Computed values

## AgInSnSe₄ (space group #82)
PET-OMat-S (machine-learned potential) results
average volume per atom: 30 Å³ per atom

## LaPdGaAl (space group #160)
PBEsol results
calculated E_g: 0.0 eV

## GeSnO₃ (space group #167)
PBEsol results
remark: without LO-TO splitting
highest-frequency Γ mode without LO–TO splitting: 699 cm-1

## TaZr₃CN₃ (space group #99)
PBEsol results
near-Fermi-level density of states (DOS, window half-width ≈ 0.2 eV): 0.318 states/eV per atom
VRH shear modulus G: 167.9 GPa
modulus of elasticity (Hill average): 419.3 GPa
elastic stiffness c11: 482.1 GPa
elastic stiffness c12: 236.0 GPa
elastic stiffness c13: 107.7 GPa

## W₅Nb₃ (space group #115)
PBEsol results
remark: doubtful
near-Fermi-level density of states (DOS, window half-width ≈ 0.2 eV): 0.816 states/eV per atom

## ZrAuAl (space group #216)
GW (G0W0@r2SCAN) results
calculated minimum direct band gap: 0.966 eV

## zircon LuVO₄, +1.2% [001] uniaxial strain
r²SCAN results
lattice constant a: 6.992 Å
c: 6.290 Å
D_calc: 6.262 g/cm^3
average nearest-neighbor distance: 1.796 Å
shortest bond length from O to its first coordination sphere: 1.708 Å
maximum first-shell O–neighbour separation r_max: 1.708 Å
lab value: LuVO4 (zircon-type, I41/amd): density = 6.266 g/cm³ (single crystal, 296 K, X-ray density, single-crystal X-ray diffraction); unstrained LuVO4 (zircon type, I41/amd): a = 7.024, c = 6.232 Å

## MgYTeSe (space group #8)
r²SCAN results
lattice constant a: 6.989 Å
cell parameter along the b axis: 4.035 Å
c: 7.477 Å
D_calc: 5.301 g/cm^3
average nearest-neighbor distance: 2.855 Å
average distance between Mg and its 6 nearest neighbours: 2.858 Å

## SnSi₂ (space group #74), under an applied pressure of 2 GPa
mBEEF results
average volume per atom: 23 Å³ per atom

## FrRuF₆ (space group #148)
HSE06 results
remark: doubtful: two programs disagree under PBEsol
lowest optical phonon frequency at Γ (imaginary shown as negative): 20.52 cm-1

## ZrTa3C4 (space group I4/mmm)
r²SCAN results
remark: doubtful
ρ(300 K): 22 micro-ohm cm

## Cs5HBr2F2 (space group C2/m)
SevenNet-l3i5 (machine-learned potential) results
VRH shear modulus G: 6.53 GPa
modulus of elasticity (Hill average): 16.55 GPa
highest phonon frequency at q = 0 for the cell used in the calculation: 758.4 cm-1
ν_VRH: 0.268
longitudinal sound velocity v_l (polycrystalline): 2.381 km s⁻¹
transverse elastic wave velocity in the polycrystal: 1.341 km s⁻¹

## Pd₁₀CdIn (space group #12)
HSEsol results
average volume per atom: 15 Å³ per atom

## PdCu₂ (space group #139)
r2SCAN+rVV10 results
average volume per atom: 13 Å³ per atom

## RuCuGa (space group #129)
PBEsol results
ΔH_f: -0.1 eV per atom

## WP₂ (space group #36), biaxially strained by +2% in the (001) plane
r2SCAN+SOC results
average volume per atom: 15 Å³ per atom
lab value: unstrained WP2 (Cmc21): volume = 14.64 Å³/atom (diffraction)

## Zn4As2IBr (space group I-4)
SevenNet-0 (machine-learned potential) results
highest phonon frequency at q = 0 for the cell used in the calculation: 234.7 cm-1
E_mix (ref. Zn₂AsBr and Zn₂AsI, both I4̄2d): 1.379 meV atom⁻¹

## K₅H₄F (space group #166), shear strain of +3.6% between the [0001] and [112̄0] directions
r²SCAN results
remark: without LO-TO splitting
highest-frequency Γ mode without LO–TO splitting: 815 cm-1

## Al₅PSb₄ (space group #160), under an applied pressure of 3 GPa
PBEsol results
remark: without LO-TO splitting
highest-frequency Γ mode without LO–TO splitting: 434 cm-1

## BaZrAs₂O₈ (space group #12)
HSE12+SOC results
calculated minimum direct band gap: 6.374 eV

## TiNbC (space group #109)
HSE06 results
ΔH_f: -0.7 eV per atom

## Ti4NbCo (space group P4/mmm)
MACE-MPA-0 (machine-learned potential) results
remark: doubtful: it relaxed to a cell whose proportions differ from the given one's by over 8%
ΔH_f: -0.1 eV per atom

## TiCo₄Ag₃ (space group #139)
PET-OMat-S (machine-learned potential) results
average volume per atom: 14 Å³ per atom

## ZrS₂ (space group #186)
r2SCAN+D3(BJ) results
remark: doubtful
directionally averaged lattice thermal conductivity κ_L at 300 K: 11.00 W m-1 K-1
c-axis lattice thermal conductivity at 300 K: 2.659 W m-1 K-1
mean κ_lat of the monoisotopic crystal at T = 300 K: 11.19 W m-1 K-1
lab value: ZrS2 (P-3m1): thermal conductivity = 2.22 W/(m K)

## chalcopyrite CdGeP₂, biaxially strained by -3% in the (110) plane
PBEsol results
remark: without LO-TO splitting
highest-frequency Γ mode without LO–TO splitting: 399 cm-1

## TaTiGe (space group Fmmm)
vdW-DF-C09 results
remark: doubtful: it includes the strain energy of another functional's geometry
ΔH_f: -0.5 eV per atom

## Ba₃La₄O₉ (space group #146)
HSE06 results
calculated E_g: 4.4 eV

## ScPt₅Al₂ (space group #139), keeping the YPt₅Al₂ lattice
PBEsol results
remark: without LO-TO splitting
highest-frequency Γ mode without LO–TO splitting: 335 cm-1

## TaMoSe₂Te₂ (space group #156), biaxially strained by +0.8% in the (0001) plane
rVV10 results
average volume per atom: 25 Å³ per atom

## CsAgPbF6 (space group P312)
SevenNet-l3i5 (machine-learned potential) results
VRH shear modulus G: 6.13 GPa
modulus of elasticity (Hill average): 16.51 GPa
elastic stiffness c11: 31.61 GPa
elastic stiffness c12: 21.69 GPa
elastic stiffness c13: 12.77 GPa
elastic stiffness c33: 17.47 GPa

## Ca₄As₂HI (space group #166)
LDA results
harmonic average of the effective mass of holes over crystal directions: 0.719 m₀

## LaYCu₂ (space group #38), keeping the LaYPd₂ lattice
PBEsol results
λ: 0.559
mean free path of electrons at 300 K: 3.105 nm